Compound; Symmetry; System; experimental value; Functional; Remark; Result
orthorhombic Ge₂N₂O; Cmc2₁; biaxial ε∥ = -0.8%, (001) plane; Ge2N2O (Cmc21): a = 9.312, b = 5.755, c = 5.105 Å (diffraction, on the paper's own axes); DFT-PBEsol; -; "length of lattice vector a 9.265 Å; lattice parameter b 5.738 Å; unit-cell edge length c 5.134 Å; density 4.607 g/cm^3; εzz (z normal to the (001) plane) 0.144 %"
V2NiO3F3; Pc; -; -; PBE+U; -; "length of lattice vector a 4.707 Å; lattice parameter b 4.701 Å; unit-cell edge length c 10.36 Å; lattice angle β of the conventional cell 117.0 deg"
orthorhombic CoMoTi; Ima2; biaxial ε∥ = +2.4%, (100) plane; -; DFT-PBEsol; -; "length of lattice vector a 4.700 Å; lattice parameter b 5.983 Å; unit-cell edge length c 6.015 Å; density 7.963 g/cm^3; avg. NN distance rNN 2.477 Å; shortest Mo–neighbor distance in the first coordination shell 2.542 Å"
orthorhombic RuVBa₂O₆; Fmmm; -; -; PBE+U; -; "length of lattice vector a 7.911 Å; lattice parameter b 8.031 Å; unit-cell edge length c 8.155 Å"
PtPdNi2Ge4; Pm; -2% uniaxial strain along [001]; -; DFT-PBE; -; "length of lattice vector a 5.641 Å; lattice parameter b 3.637 Å; unit-cell edge length c 5.945 Å; density 9.661 g/cm^3; avg. NN distance rNN 2.440 Å; shortest Ni–neighbor distance in the first coordination shell 2.444 Å"
trigonal Ga₂In₂SSe₃; P3m1; biaxial ε∥ = -1.2%, (0001) plane; -; PBE+D3(BJ); -; "length of lattice vector a 3.804 Å; unit-cell edge length c 16.38 Å; density 5.161 g/cm^3; avg. NN distance rNN 2.525 Å; shortest S–neighbor distance in the first coordination shell 2.408 Å; maximum distance from S to its first-shell neighbors 2.408 Å"
BaCaTi2O6; Amm2; -; -; DFT-PBE; -; "length of lattice vector a 7.848 Å; lattice parameter b 5.647 Å; unit-cell edge length c 5.730 Å; density 4.827 g/cm^3; avg. NN distance rNN 2.026 Å"
trigonal AlB₅N₆; P3m1; under uniaxial strain of -1% in the [11̄00] direction; -; DFT-PBE; -; "length of lattice vector a 2.635 Å; unit-cell edge length c 13.22 Å; density 3.428 g/cm^3; avg. NN distance rNN 1.581 Å; shortest Al–neighbor distance in the first coordination shell 1.738 Å; maximum distance from Al to its first-shell neighbors 1.910 Å"
rhombohedral SnMgAs₂; R3m; under uniaxial strain of -3% in the [0001] direction; -; DFT-PBE; -; "length of lattice vector a 4.368 Å; unit-cell edge length c 20.44 Å; density 4.319 g/cm^3; avg. NN distance rNN 2.596 Å; shortest Sn–neighbor distance in the first coordination shell 2.564 Å; maximum distance from Sn to its first-shell neighbors 2.753 Å"
monoclinic Co₅NaO₃F₅; Cm; under uniaxial strain of -3% in the [010] direction; -; DFT-PBE; not the ground state; "length of lattice vector a 10.71 Å; lattice parameter b 5.813 Å; unit-cell edge length c 6.262 Å; density 4.711 g/cm^3; avg. NN distance rNN 1.975 Å; shortest O–neighbor distance in the first coordination shell 1.844 Å"
Sr2HfTiO6; P4/mmm; -; -; DFT-PBEsol; -; "length of lattice vector a 5.644 Å; unit-cell edge length c 4.023 Å; density 6.448 g/cm^3; avg. NN distance rNN 2.137 Å; shortest Sr–neighbor distance in the first coordination shell 2.822 Å; maximum distance from Sr to its first-shell neighbors 2.834 Å"
Na3Ag2; P4/mmm; at 4 GPa; -; DFT-PBEsol; -; "length of lattice vector a 3.562 Å; unit-cell edge length c 16.18 Å; density 4.607 g/cm^3; avg. NN distance rNN 2.962 Å; shortest Ag–neighbor distance in the first coordination shell 2.909 Å; maximum distance from Ag to its first-shell neighbors 3.007 Å"